Computed values

Q: What does PBE+D3 give for 2H-tin(IV) sulfide (biaxially strained by -0.5% in the (0001) plane)?
A: The electron effective mass m* is 0.43 m0.

Q: What does DFT-PBEsol give for indium monoiodide (space group #63) (P = 3 GPa)?
A: The average volume per atom is 31 A^3/atom.
As measured, InI (Cmcm) at ambient pressure has a volume of 37.35 Å³/atom (diffraction).

Task: estimate the Buckingham (force field) result for anatase titania (space group #141) (P = 7.5 GPa).
Answer: average volume per atom 11 A^3/atom
Measurements on TiO2 (I41/amd) at ambient pressure find a volume of 11.35 Å³/atom (298 K, diffraction).

Q: What does GFN1-xTB (tight binding) give for alpha-elemental tin (-2.4% strain along [110], no Poisson relaxation)?
A: The energy difference ΔE with respect to the unstrained lattice is 5.775 meV per atom and the uniaxial stress (tension positive) is -2.243 GPa.

Q: What does DFT-PBEsol give for LiMg (space group P-6m2) (remark: without LO-TO splitting)?
A: The highest Γ-point phonon frequency is 313 1/cm.

Task: estimate the DFT-PBEsol result for SrMg2Sb2 (space group #164) (biaxially strained by +2% in the (0001) plane).
Answer: lowest zone-centre optic mode frequency (negative when imaginary) 72.32 1/cm, κl,avg (300 K) 5.559 W/m·K, in-plane (⊥ c) lattice thermal conductivity at 300 K 5.761 W/m·K, κL,c(300 K) 5.155 W/m·K and isotopically pure lattice thermal conductivity κ_pure at 300 K, averaged over x, y and z 5.641 W/m·K

Q: What does DFT (LDA) give for Al2GaN3 (space group #139)?
A: The computed min. direct gap is 3.374 eV.
As measured, Al2GaN3 (alloy, P63mc) has a band gap of 4.87 eV (film, optical transmittance and reflectance).

Task: estimate the DFT-PBEsol result for TiNbCP (space group #123).
Answer: average volume per atom 13 A^3/atom

Task: estimate the PET-OMat-S (machine-learned potential) result for AlB2N3 (space group I-4m2) (-1% biaxial strain in the (100) plane).
Answer: average volume per atom 7 A^3/atom

Q: What does PET-MAD-S 1.6 (machine-learned potential) give for rutile-type silicon dioxide (uniaxial strain ε = +1% along [110])?
A: The energy difference ΔE with respect to the unstrained lattice is 1.339 meV per atom and the uniaxial stress (tension positive) is 5.365 GPa.

Task: estimate the DFT-PBEsol result for B2 HfRu (space group #221).
Answer: formation energy from the elements -0.8 eV/atom
In experiments on it, the formation enthalpy is -183.6 kJ/mol, or -0.9514 eV/atom (calorimetry).

Task: estimate the HSE06@PBE result for calcite-type nitrate of soda (P = 7.5 GPa).
Answer: computed band gap 5.4 eV

Q: What does DFT-r2SCAN give for MgZnO2 (space group P-4m2) (+1.6% biaxial strain in the (100) plane)?
A: The directionally averaged hole effective mass (harmonic mean) is 0.914 m0, the energy difference ΔE with respect to the unstrained lattice is 4.274 meV per atom and the mean in-plane stress σ∥ (positive = tensile) is 3.771 GPa.

Q: What does DFT-PBEsol give for zinc-blende GaAs (space group F-43m) (at 1 GPa)?
A: The average volume per atom is 22 A^3/atom.
In experiments on GaAs (F-43m) at ambient pressure, the volume is 22.59 Å³/atom (diffraction).

Task: estimate the DFT-PBEsol result for ordered Cd0.5Hg0.5Te (space group #156).
Answer: length of lattice vector a 4.596 Å, cell parameter along the c axis 7.533 Å, ρ 6.846 g/cm3 and mean distance to the closest neighbouring atom 2.816 Å

Task: estimate the DFT-PBEsol result for CaHg (space group #166).
Answer: compression modulus 42 GPa